Mg3Rh (P63cm): theory against experiment

Volume: calculated: r²SCAN 18.44 Å³/atom | expt.: 18.62 Å³/atom (diffraction)